Compound & Space group & System & Theory & Remark & Calculated smallest direct gap [eV] & measured \\
\hline
BiSbSe$_{4}$Sn & #160 & - & HSE06 hybrid DFT & - & 0.407 & - \\
Ge$_{3}$O$_{8}$Si & #148 & - & GGA-PBEsol & - & 1.733 & - \\
Sc2Ge2Te5 & P-3m1 & -3% biaxial strain in the (0001) plane & B3LYP & - & 1.632 & - \\
GaO$_{4}$YZn & #160 & under biaxial strain of +1.6% in the (10$\bar{1}$0) plane, other dimensions fixed & BLYP & - & 2.499 & - \\
NaO$_3$Br & P2$_1$3, cubic & keeping the NaO$_3$Cl lattice & PBE0@PBE & - & 6.861 & - \\
GeSb2S2Te2 & R3m & - & DFT-LDA & - & 0.647 & - \\
calcite-type BGaO$_{3}$ & #167 & - & r2SCAN meta-GGA & - & 4.977 & - \\
Ba2CaTi3O9 & P-3m1 & - & HSE06 hybrid DFT & - & 3.450 & - \\
cubic RbCdCl3 & Pm-3m & on the lattice of CsCdCl3 & GW (G0W0 from LDA) & - & 4.296 & - \\
zinc-blende BP & - & - & HSE06 hybrid DFT & - & 4.383 & BP (F-43m): smallest direct gap = 4.25 eV (film, photo- and electroreflectance) \\
baddeleyite-type HfO$_{2}$ & - & - & HSE06@PBE & - & 5.971 & smallest direct gap = 5.61 eV (monoclinic, powder, 300 K, diffuse reflectance) \\
cubic perovskite CaO$_{3}$Ti & - & - & HSE03 & - & 3.654 & CaO3Ti (orthorhombic perovskite, Pnma): smallest direct gap = 3.5 eV (Gamma-Gamma, approximate) \\
InS & #140 & +1.5% uniaxial strain parallel to [001] & r2SCAN meta-GGA & - & 0.570 & unstrained InS (β, orthorhombic): smallest direct gap = 2.58 eV \\
Cs2SnCdI6 & P4/m & +1.5% biaxial strain in the (100) plane & HSE06@PBE & - & 2.096 & - \\
As$_{2}$Ga$_{2}$In$_{3}$P$_{3}$ & #160 & at 3 GPa & B3LYP & - & 1.316 & - \\
BN$_{2}$Sb & #164 & - & DFT-LDA & - & 2.221 & - \\
Pb4S2SeTe & P2/m & -1.5% biaxial strain in the (001) plane & HSE06 hybrid DFT & - & 0.456 & - \\
Al1 Cl3 & C2/m, no. 12 & uniaxial strain ∥ [010]: +1%, transverse dimensions constant & r²SCAN+D3(BJ) & - & 5.851 & - \\
HfPtS$_{2}$Te$_{2}$ & #6 & under biaxial strain of +2% in the (001) plane, other dimensions fixed & GGA-PBE & doubtful: the gap is so narrow that the bands may be crossed or inverted & 0.266 & - \\
S$_{7}$SeW$_{4}$ & #6 & +1% strain along the [010] axis, no transverse cell relaxation & PBE0@PBE & - & 2.610 & - \\
Ge$_{2}$SSe & - & two-dimensional (2D) nanosheet, both in-plane lattice constants changed by -2.4% & revTPSS & - & 1.434 & - \\
GaAl2N3 & P-3m1 & +3.6% biaxial strain in the (10-10) plane, other dimensions held & GLLB-SC & - & 4.494 & GaAl2N3 (alloy, P63mc): band gap = 4.87 eV (film, optical transmittance and reflectance) \\
AlInN$_{3}$Sc & #44 & -1.5% uniaxial strain parallel to [001] & HSE06 hybrid DFT & - & 3.478 & - \\
BiInSe$_{2}$Te & - & two-dimensional (2D) nanosheet, both in-plane lattice constants changed by +0.5% & revPBE+D3 & - & 1.211 & - \\
GaSb$_{2}$Sc & #156 & - & GGA-PBEsol & - & 0.489 & - \\
HfO$_{6}$Si$_{2}$ & #21 & +2% strain along the [010] axis, no transverse cell relaxation & HSE06@PBE & - & 6.777 & - \\
Lu2O2S & P-3m1 & - & HSE06@PBE & - & 4.223 & band gap = 4.48 eV (powder, diffuse reflectance) \\
tetragonal H$_{2}$LiN & - & -4.5% equibiaxial strain in (110) & r2SCAN meta-GGA & - & 4.265 & - \\
O$_{5}$Ta$_{2}$ & #139 & at 5 GPa & HSE06@PBE & - & 3.574 & O5Ta2 (Amm2) at ambient pressure: band gap = 4.0 eV (powder, diffuse reflectance) \\
wurtzite CuI & - & - & DFT-LDA & - & 0.957 & CuI (F-43m): band gap = 3.1 eV (approximate value) \\
AlN$_{2}$Y & #156 & - & GW (G0W0 from PBE) & - & 3.404 & - \\
AlCu$_{2}$GaO$_{4}$ & #164 & -2% equibiaxial strain in (0001) & WC & - & 2.192 & - \\